Computed values

formula  space group  system  functional  result  observed
ordered Sc0.25Al0.75N  P3m1  temperature: 300, grain: 20  hybrid DFT (HSE06)  lattice thermal conductivity along c at 300 K by the Boltzmann equation in HSE06 45.74 W/(m K)  -
CuAu3Ga4Al4  P-43m  -  DFT (r2SCAN)  width of the hyperbolic range of photon energy 0.00 eV; chroma C* 16; lightness L* 71; redness a* 7; yellowness b* -14; least plasma energy over polarisations 6.73 eV  -
Ti2InB2  P-6m2  -  DFT (r2SCAN)  bulk modulus 156 GPa  -
tungsten(VI) oxide  Pcc2  temperature: 300  DFT (r2SCAN)  lattice thermal conductivity along c at 300 K by the Boltzmann equation in r2SCAN 2.60 W/(m K)  -
Hg2Sn  P-3m1  -  G0W0 from r2SCAN  lifetime of electrons at 2 eV by G0W0 10.7 fs; inelastic mean free path of electrons at 2 eV by G0W0 15.7 nm; inelastic mean free path of electrons at 5 eV by G0W0 3.5 nm; lifetime of holes at 2 eV by G0W0 9.5 fs; inelastic mean free path of holes at 2 eV by G0W0 10.2 nm  -
Y7O6F9  P2/c  -  hybrid DFT (HSE06)  calculated least direct gap 6.54 eV  -
MgIn2Te4  R-3m  -  DFT (r2SCAN)  calculated Kane energy of the transition across the least direct gap 1.04 eV  -
GeSiS3  P21/c  -  hybrid DFT (HSE06)  calculated least direct gap 2.89 eV; calculated band gap with spin-orbit coupling 2.88 eV  -
Sc3As2Te  P-3m1  -  phonons alone in r2SCAN, at 300 K  mean free path of electrons at 300 K in r2SCAN 14.0 nm  -
MgSn4Te5  I4/m  -  hybrid DFT (HSE06)  calculated least direct gap 0.82 eV  -
TiNbCd2  P4mm  -  DFT (r2SCAN)  volume 18.9 Å³ per atom  -
(011)-oriented RbNbSe3 surface  P212121  -  r2SCAN+rVV10  ionization potential 5.42 eV  -
ordered Mg0.2Zn0.8S  I-4  -  hybrid DFT (HSE06)  calculated least direct gap 3.59 eV  -
Lu2Sc2SiBiTe2  R-3m  spin-orbit: if heavy  Eliashberg theory (on r2SCAN's linear response, with PBEsol's spin-orbit correction)  superconducting temperature by isotropic Eliashberg theory in r2SCAN, with any correction for spin-orbit coupling 0.0 K; superconducting temperature by anisotropic Eliashberg theory in r2SCAN, with any correction for spin-orbit coupling 0.0 K; electron-phonon coupling λ in r2SCAN, with any correction for spin-orbit coupling 0.20; logarithmic mean energy of the phonons that couple in r2SCAN, with any correction for spin-orbit coupling 14.9 meV; Sommerfeld coefficient γ in r2SCAN, with any correction for spin-orbit coupling 6.44 mJ/(mol K²); product of λ and the phonons' mean square energy 75 meV²  -
Cs4MgCd2BeAu4Te8  C222  -  r2SCANh  volume 36.4 Å³ per atom  -
Li7I8  C2/m  -  r2SCAN+D4  formation energy -1.27 eV per atom  -
ordered Sr0.5Ca0.5Ga2  P6/mmm  -  DFT (r2SCAN)  density 4.64 g/cm³; energy above competing phases 13 meV/atom; cohesive energy 3.13 eV/atom; states at Fermi level 0.42 per eV per atom  -
AcN  P63mc  -  DFT (r2SCAN)  electronic permittivity 6.32; lowest optical vibration at Γ 65 cm⁻¹; highest vibration at Γ, with the longitudinal shift 495 cm⁻¹; mean frequency of the polar vibrations 322 cm⁻¹  -
Bi3TiO7  C2221  -  DFT (r2SCAN)  volume 14.0 Å³ per atom  -
tetragonal thallium indium ditelluride  -  temperature: 300  Boltzmann equation in r2SCAN+rVV10  mean lattice thermal conductivity in r2SCAN with dispersion forces at 300 K 0.54 W/(m K); lattice thermal conductivity in its worst direction at 300 K by the Boltzmann equation in r2SCAN 0.31 W/(m K); ratio of the best direction's lattice thermal conductivity to the worst's at 300 K by the Boltzmann equation in r2SCAN 3.27; mean width of the phonons, as a share of their frequency, at 300 K by the Boltzmann equation in r2SCAN 5.95 %; share of the lattice thermal conductivity that is tunnelling between modes at 300 K by the Boltzmann equation in r2SCAN 11.39 %  thermal conductivity 0.5 W/(m K) (TlSe type)
Ba3Tm4O9  R32  -  hybrid DFT (HSE06)  formation energy -3.35 eV per atom  -
ScTi13N16  P4/mmm  -  DFT (r2SCAN)  shear modulus 200 GPa; Young's modulus 478 GPa  -
AlV3O6F2  C2/m  -  r2SCAN+U  shear modulus 70 GPa; Young's modulus 181 GPa  -
CsCu3O2  P-3m1  -  r2SCAN+U  volume 20.9 Å³ per atom  volume 21.65 Å³/atom (diffraction)
(010)-oriented AgGeSbSe3 surface  P21/c  -  DFT (r2SCAN)  surface energy 0.10 J/m²  -
PtPo7O16  C2  temperature: 300  Boltzmann equation in PET-MAD, on a structure that the potential relaxed and DFT didn't  share of the lattice thermal conductivity that is tunnelling between modes at 300 K by the Boltzmann equation in a learned potential 32.62 %; share of the heat-carrying phonons' scattering that is by four-phonon collisions at 300 K by the Boltzmann equation in a learned potential 6.2 %; free path beyond which half of the heat is carried at 300 K by the Boltzmann equation in a learned potential 31.5 nm; lattice thermal conductivity along a at 300 K by the Boltzmann equation in a learned potential 1.73 W/(m K); lattice thermal conductivity along b at 300 K by the Boltzmann equation in a learned potential 1.63 W/(m K); lattice thermal conductivity along c at 300 K by the Boltzmann equation in a learned potential 1.75 W/(m K)  -
(010)-oriented TlAgZn2As2S6 surface  I222  -  DFT (r2SCAN)  surface energy 0.44 J/m²  -
Zr4B6S  P-6m2  -  DFT (r2SCAN)  shear modulus 196 GPa; Young's modulus 454 GPa  -
CaIn2SnN4  I-42m  -  DFT (r2SCAN)  formation energy -0.30 eV per atom  -
YNbO3  Pca21  -  DD-r2SCANH with spin-orbit coupling  calculated band gap 2.45 eV  -
(011)-oriented Ti2Fe7Al2Si surface  Immm  -  DFT (r2SCAN)  surface energy 2.43 J/m²  -
TiTa13C7  P3  -  DFT (r2SCAN)  formation energy -0.71 eV per atom  -